Simulation summary

1. monoclinic CaSbO2Cl [P2_1/m], (001)-plane biaxial strain: +1%: DD-r2SCANH+SOC computed electronic band gap 5.51 eV
2. orthorhombic Ra2SrS3 [Immm]: PET-MAD-S 1.6 (machine-learned potential) atomic volume 32.9 Å³/atom
3. Ba4GeP [P4/mmm]: HSE06 computed electronic band gap 0.00 eV
4. rhombohedral InGaPAs [R3m], (0001)-plane biaxial strain: -1.5%: r2SCAN (remark: without LO-TO splitting) ω_max(Γ) 363 1/cm
5. orthorhombic SrCaMgAsP [Cmc2_1]: GLLB-SC computed smallest valence-to-conduction band gap at the same k-point 2.616 eV
6. tetragonal RbLiMgS2 [I-4m2], fixed CsLiMgS2 cell: r2SCAN computed smallest valence-to-conduction band gap at the same k-point 3.766 eV
7. tetragonal Sc3Pd2Pt [P4/mmm]: PBEsol mean density of states in a window of roughly ±0.2 eV centred on E_F 0.631 states/eV per atom, ħω_p (directional average) 6.409 eV, basal-plane Drude plasma energy ħω_p 6.421 eV, c-axis Drude plasma frequency 6.385 eV, (ρλ)_avg over directions 8.039 10⁻¹⁶ Ω m², ab-plane ρ × λ 7.956 10⁻¹⁶ Ω m²
8. trigonal Ga2AlPSb2 [P3m1]: r2SCAN atomic volume 25.9 Å³/atom
9. HfTiMoPt [P4mm]: PBEsol mean density of states in a window of roughly ±0.2 eV centred on E_F 0.698 states/eV per atom, ⟨v_F⟩ 3.557 10⁵ m/s
10. orthorhombic Pb2ZnSSe2 [Imm2]: HSE06 ΔE_f -0.52 eV per atom
11. Ag3LuBr6 [R3]: LDA m_e* 0.23 m0
12. tetragonal BeZn2CdTe4 [P-42m]: PET-OMat-S (machine-learned potential) frequency of the lowest Γ-point optical mode (negative values denote imaginary frequencies) 45.74 1/cm
13. triclinic LaLu3S4TeSe [P1]: PBEsol polycrystalline transverse sound velocity 1.974 km/s, Debye temperature from elastic constants 216.4 K
14. orthorhombic Y2Co3RuP4 [C222]: PET-OMat-S (machine-learned potential) bulk modulus B_0 152 GPa
15. InP [P42/mnm]: DD-RSH-CAM computed electronic band gap 1.39 eV [experiment: InP (zinc-blende, F-43m): band gap 1.29 eV]
16. cubic Ti3Te [Pm-3m]: HSE12s mean density of states in a window of roughly ±0.2 eV centred on E_F 0.885 states/eV per atom, ⟨v_F⟩ 2.783 10⁵ m/s
17. trigonal NbTi3Sb2P2 [P3m1], +3% strain along the [0001] axis, no transverse cell relaxation: WC mean density of states in a window of roughly ±0.2 eV centred on E_F 0.469 states/eV per atom
18. hexagonal ZnCu [P-6m2]: AM05 computed electronic band gap 0.00 eV [experiment: ZnCu (Pm-3m): band gap 0 eV (metallic, no gap)]
19. D03-ordered Fe3Al: HSE12s computed electronic band gap 0.00 eV [experiment: band gap 0 eV (metallic, no gap)]
20. rhombohedral RbYSTe [R3m]: EV93 computed electronic band gap 1.70 eV
21. tetragonal MgScHf [P4/nmm]: MACE-MPA-0 (machine-learned potential) modulus of rigidity (Hill average) 33.16 GPa, isotropic Young's modulus in the Voigt–Reuss–Hill (VRH) scheme 82.25 GPa, elastic stiffness constant C11 118.4 GPa, elastic stiffness constant C12 9.58 GPa, elastic stiffness constant C13 39.66 GPa, elastic stiffness constant C33 65.56 GPa
22. monoclinic CaAlSiN3 [P2_1]: r2SCAN atomic volume 11.7 Å³/atom
23. α-cristobalite GeO2 [P41212]: r2SCAN static relative permittivity 5.3 [experiment: GeO2 (P42/mnm): static permittivity 14.5 (single crystal, in the basal plane, infrared reflectance)]
24. orthorhombic Nb2PtPd3 [Pmm2]: optB88-vdW computed electronic band gap 0.00 eV
25. tetragonal MgMo2Au3 [P4/mmm]: PBEsol (remark: without LO-TO splitting) ω_max(Γ) 260 1/cm
26. trigonal B4N2PAs [P3m1], [11-20], [0001] shear strain component = +1.5%: HSE06 (remark: without LO-TO splitting) ω_max(Γ) 1064 1/cm
27. rhombohedral K3AuC4N4 [R3c]: GW (G0W0 from r2SCAN) computed electronic band gap 7.02 eV
28. ZrAlB4 [Pmmm], 1 + 1 superlattice: HSE06 mean density of states in a window of roughly ±0.4 eV centred on E_F 0.123 states/eV per atom, modulus of rigidity (Hill average) 153.8 GPa, isotropic Young's modulus in the Voigt–Reuss–Hill (VRH) scheme 377.3 GPa, VRH Poisson's ratio 0.227, longitudinal wave speed c_L in a polycrystal 9.526 km/s, polycrystalline transverse sound velocity 5.662 km/s
29. Zn2Cd3Te5 [I-4m2]: vdW-DF2 ΔE_f -0.46 eV per atom
30. monoclinic Li2BiAsO6 [C2]: HSE06 ΔE_f -1.37 eV per atom
31. cubic Cu5Ag [F-43m]: r2SCAN total EPC strength λ 0.249, electron mean free path (EMFP) at room temperature 16.73 nm
32. hexagonal Kr [P6_3/mmc], at a pressure of 3 GPa: LDA atomic volume 30.5 Å³/atom